YGaAl2N4 in Pmm2, +2.4% uniaxial strain along [010] | GGA-PBEsol (remark: without LO-TO splitting) | ω_max(Γ): 703 1/cm
tetragonal Pd3CuGa2 in P4/mmm, tetragonal | MACE-MPA-0 (machine-learned potential) (remark: doubtful: the cell is unstable against strain in DFT) | elastic tensor component C11: 133.9 GPa | elastic tensor component C12: 153.2 GPa | elastic tensor component C13: 116.7 GPa | elastic tensor component C33: 198.1 GPa | elastic tensor component C44: 44.97 GPa
cubic SrZrRhAl in F-43m, cubic | HSE06 hybrid DFT | effective mass of electrons: 0.26 m_e
Y3ScO in Pm-3m | HSE06 hybrid DFT | N(E) within ~0.2 eV of EF: 0.956 states/eV per atom
KRbI2O6 in Pm | HSE06 hybrid DFT (remark: without LO-TO splitting) | ω_max(Γ): 833 1/cm
monoclinic LuTaO4 in P2/c, monoclinic | HSE06 hybrid DFT | volume per atom: 12.4 Å³ per atom [expt.: volume 11.92 Å³/atom (diffraction)]
rhombohedral V2WMo2 in R-3m, rhombohedral | DFT-LDA | N(E) within ~0.2 eV of EF: 0.592 states/eV per atom
orthorhombic GeSiO4 in Cmmm, orthorhombic, +1.6% biaxial strain in the (010) plane | HSE06 hybrid DFT | calculated lowest direct bandgap: 4.823 eV